DFT results

PBE run on diamond cubic Si (space group Fd-3m), (111) surface, 9.5 Å film, hydrogen-capped finished: conduction band minimum below the vacuum level = 3.7 eV
HSE06@PBE run on ordered Al0.5In0.5N (11-20) (space group R3m), thickness t = 6.6 Å finished: conduction band minimum below the vacuum level = 4.1 eV
PBE0 run on zinc orthosilicate (Zn2SiO4) (space group Pbam), (010) surface, thickness t = 14.0 Å finished: conduction band minimum below the vacuum level = 2.4 eV
PBE+D3 run on Mg2AsCl (11-20) (space group R3m), thickness t = 4.4 Å finished: conduction band minimum below the vacuum level = 3.6 eV
PBEsol run on KAgBr2 (space group P-3m1), (10-10) surface, 11.0 Å film finished: conduction band minimum below the vacuum level = 3.3 eV
WC run on cubic aluminium nitride (110) (space group F-43m), thickness t = 14.0 Å finished: conduction band minimum below the vacuum level = 3.0 eV; vs experiment: AlN (phase not stated): electron affinity 1.9 eV (clean surface, approximate)
HSEsol run on HgSO4 (space group Pmn21), (100) surface, 16.4 Å film finished: conduction band minimum below the vacuum level = 5.6 eV
HSE06@PBE run on HfSnO4 (100) (space group Cmmm), thickness t = 13.4 Å finished: conduction band minimum below the vacuum level = 5.4 eV
PBEsol run on ordered Ge0.75Si0.25 (100) (space group P-4m2), film thickness: 5.9 Å, termination: H finished: conduction band minimum below the vacuum level = 3.2 eV
PBEsol run on ordered ZnS0.5Se0.5 (11-20) (space group P3m1), thickness t = 7.8 Å finished: conduction band minimum below the vacuum level = 3.6 eV
HSE06@PBE run on zinc-blende GaP (space group F-43m), (110) surface, 13.6 Å film finished: conduction band minimum below the vacuum level = 4.1 eV; vs experiment: electron affinity 3.45 eV (single crystal, (110) face, cleaved surface, approximate preliminary value, photoemission)
r2SCAN run on MgZnO2 (space group P3m1), (11-20) surface, 9.8 Å film finished: conduction band minimum below the vacuum level = 3.2 eV
HSE06@PBE run on lithium aluminum tetrafluoride (LiAlF4), (110) thin film, approximately 9 Å thick finished: conduction band minimum below the vacuum level = 2.6 eV
LDA run on BaPbSn2F8 (space group C2/m), atomically thin sheet, 1L nanosheet finished: conduction band minimum below the vacuum level = 2.0 eV
revPBE run on ScZnAlO4 (11-20) (space group R3m), thickness t = 8.0 Å finished: conduction band minimum below the vacuum level = 2.2 eV
PBE run on zincblende gallium mononitride (110) (space group F-43m), thickness t = 9.6 Å finished: conduction band minimum below the vacuum level = 4.2 eV; vs experiment: GaN (P63mc): electron affinity 4.1 eV
PBE run on wurtzite boron monophosphide (10-10), thickness t = 8.3 Å finished: conduction band minimum below the vacuum level = 4.4 eV
PBEsol run on La2SSe2 (11-20) (space group P-6m2), thickness t = 7.0 Å finished: conduction band minimum below the vacuum level = 2.8 eV
HSE06@PBE run on Rb2S3 (space group Cmc21), (100) surface, 3.7 Å film finished: conduction band minimum below the vacuum level = 2.6 eV
PBEsol run on NaLiV2O6 (space group C2/c), (001) surface, 5.4 Å film finished: conduction band minimum below the vacuum level = 3.9 eV
HSE06@PBE run on tungsten(IV) sulfide (WS2) (space group P63/mmc), atomically thin sheet, 1L nanosheet finished: conduction band minimum below the vacuum level = 3.3 eV; vs experiment: WS2 (R3m): electron affinity 3.62 eV (film, 1 layer, inverse photoemission with UPS)
LDA run on ZrSeS, atomically thin sheet finished: conduction band minimum below the vacuum level = 5.6 eV
PBEsol run on Na2HF (110) (space group P4/mmm), thickness t = 9.4 Å finished: conduction band minimum below the vacuum level = 0.7 eV
PBE run on rutile germanium oxide (100) (space group P42/mnm), thickness t = 6.6 Å finished: conduction band minimum below the vacuum level = 6.3 eV